First-principles data

formula, symmetry, case, method, remark, result, measured
tin telluride (SnTe), -, 2D form, PET-OMat-S (machine-learned potential), -, minimum optical phonon frequency ω_min at the Γ point (imaginary modes negative) 12.37 cm-1, -
Ga2NAs, P3m1, -, DFT-PBE, -, ΔH_f -0.07 eV/atom, -
PtNiSi2, "Pmn21, no. 31", at 9 GPa, DFT-PBE, -, D(E) averaged from about 0.2 eV below to about 0.2 eV above E_F 0.279 states/eV per atom, -
Pt, Fm-3m, -, DFT-PBE, -, elastic tensor component C44 80.21 GPa; ν_H 0.380; polycrystalline longitudinal sound velocity 4.048 km s⁻¹; transverse acoustic velocity v_T in polycrystalline form 1.781 km s⁻¹; Θ_D (elastic) 239.3 K, "C44 = 76.5 GPa (fcc), Poisson's ratio = 0.38 (polycrystal, 295 K), longitudinal speed of sound = 3.96 km/s (polycrystal, 293 K), transverse speed of sound = 1.72 km/s, Debye temperature = 230 K (moderate-temperature value)"
Cu7Al, "R-3m, no. 166", -0.8% biaxial strain in the (11-20) plane, EAM (force field), -, average volume per atom 12.1 Å³/atom, -
NbV3O8, "Cmmm, no. 65", +4.5% shear strain between [001] and [100], SCAN, -, D(E) averaged from about 0.4 eV below to about 0.4 eV above E_F 0.315 states/eV per atom; spin polarisation in the vicinity of the Fermi level 99.89 %; max. atomic spin moment m_s 1.366 μB; strain energy per atom 4.484 meV per atom; shearing stress (τ) 4.057 GPa, -
TaZrTi2N4, C2/m, -, DFT-r2SCAN, -, average nearest-neighbor distance at the 6-coordinate Ta site 2.201 Å, -
BCT-zinc oxide, -, -2.25% uniaxial strain along [100], DFT-PBEsol, -, strain energy per atom 1.333 meV per atom; σ_uniaxial (tensile > 0) -1.442 GPa, -
Cd3HgZn2S6, "Cm, no. 8", "+2.4% uniaxial strain along [100], other dimensions held", DFT-PBE, -, hole eff. mass (directional harmonic avg.) 0.308 m_e; strain energy per atom 3.472 meV per atom; σ_uniaxial (tensile > 0) 2.122 GPa, -
rock-salt strontium telluride, "Fm-3m, no. 225", -, DFT-PBE, without LO-TO splitting, top zone-centre optical mode 111 cm-1, -
ordered Sn1.5Ge0.5SiN4, "C2, no. 5", -, DFT-PBE, -, a-axis lattice constant 9.865 Å; b-axis lattice constant 7.199 Å; cell length c 6.854 Å; crystallographic density D_x 5.581 g/cm3; nearest-neighbor distance averaged over all atoms 1.823 Å; interaxial angle β in the conventional cell 133.1 degrees, -
ReAsF, "P-6m2, no. 187", at 0.5 GPa, rev-vdW-DF2, -, average volume per atom 14.8 Å³/atom, -
RuFe3C4, "R3, no. 146", -0.75% biaxial strain in the (11-20) plane, AM05, doubtful: the gap is so narrow that the bands may be inverted, electron effective mass m* 1.31 m_e, -
beryllium (Be), "P63/mmc, no. 194", -, optB86b-vdW, -, D(E) averaged from about 0.2 eV below to about 0.2 eV above E_F 0.067 states/eV per atom, -
ordered NbAs0.25P0.75, "C2, no. 5", -, DFT-PBE, doubtful, D(E) averaged from about 0.2 eV below to about 0.2 eV above E_F 0.127 states/eV per atom, -
InGa3Al2P6, "R3, no. 146", +0.5% uniaxial strain along [1-100], DFT-PBEsol, -, electron effective mass m* 0.14 m_e, -